DFT results

AgVF7 in #66
functional: r²SCAN+U
volume: 15.5 Å³/atom

AlPO4 in Cmcm
functional: r²SCAN+rVV10
volume: 9.6 Å³/atom
measured: AlPO4 (P3121): volume = 12.89 Å³/atom (diffraction)

TlMn3GaO8 in #166
functional: r²SCAN+rVV10
volume: 14.6 Å³/atom

Y2Rh3Si5 in #72
functional: DFT (r2SCAN)
volume: 16.3 Å³/atom

CsMoI4 in C2/m
functional: r²SCAN+rVV10
volume: 42.5 Å³/atom

Mn2Fe4Co3Sn in #160
functional: DFT (PBE)
volume: 12.4 Å³/atom

Na2H2S3O10F2 in #5
functional: r²SCAN+rVV10
volume: 14.3 Å³/atom

pyrochlore-type lead titanate
functional: DFT (PBE)
volume: 13.8 Å³/atom
measured: PbTiO3 (P4mm): volume = 12.67 Å³/atom (158 K, diffraction)

thallium gallium diselenide in #166, spin polarization neglected
functional: DFT (PBE)
volume: 25.1 Å³/atom
measured: TlGaSe2 (I4/mcm): volume = 26.01 Å³/atom (diffraction)

HfSi3C4 in R3m
functional: DFT (PBE)
volume: 11.3 Å³/atom

Na3BiCdO5 in #2
functional: DFT (r2SCAN)
volume: 13.0 Å³/atom

CaY2Se4 in #227
functional: DFT (PBE)
volume: 31.0 Å³/atom

NaCl-type lutetium bismuthide
functional: DFT (PBE)
volume: 30.3 Å³/atom

silver hexafluoroarsenate in #166
functional: DFT (r2SCAN)
volume: 12.6 Å³/atom

Cs4BaU3O12 in #204
functional: DFT (PBEsol)
volume: 17.9 Å³/atom

NaHg4As3 in #166
functional: DFT (r2SCAN)
volume: 26.0 Å³/atom

Na3W2Mo2O13 in #139
functional: DFT (r2SCAN)
volume: 12.0 Å³/atom

orthorhombic potassium thiocyanate
functional: r²SCAN+rVV10
volume: 20.2 Å³/atom
measured: volume = 20.93 Å³/atom (diffraction)

CuCrF6 in #163
functional: r²SCAN+U
volume: 10.6 Å³/atom

YNb3O6 in #182
functional: DFT (PBE)
volume: 12.9 Å³/atom

Cs3PSe3 in #198
functional: r²SCAN+rVV10
volume: 40.5 Å³/atom

sodium triborate in #9, spin polarization neglected
functional: DFT (PBE)
volume: 11.2 Å³/atom
measured: NaB3O5 (P21/c): volume = 11.12 Å³/atom (diffraction)

Li3Mn(CN2)N in #129
functional: r²SCAN+rVV10
volume: 10.1 Å³/atom

Co4Be3As in #65
functional: DFT (r2SCAN)
volume: 9.3 Å³/atom

Ni2SnP in Pnma
functional: DFT (r2SCAN)
volume: 14.5 Å³/atom

Rb2Yb2Pt7 in R-3m
functional: DFT (r2SCAN)
volume: 22.7 Å³/atom

CrVTe2I in #62
functional: DFT (r2SCAN)
volume: 28.1 Å³/atom

Sc2Rh3Sn3 in #193
functional: DFT (PBE)
volume: 19.5 Å³/atom

Y2NiAu in Amm2
functional: DFT (r2SCAN)
volume: 22.1 Å³/atom

Th2CF2 in #166
functional: r²SCAN+rVV10
volume: 17.4 Å³/atom

VSiO4 in #141
functional: DFT (r2SCAN)
volume: 9.5 Å³/atom

K2PdBrF3 in #28
functional: r²SCAN+rVV10
volume: 20.6 Å³/atom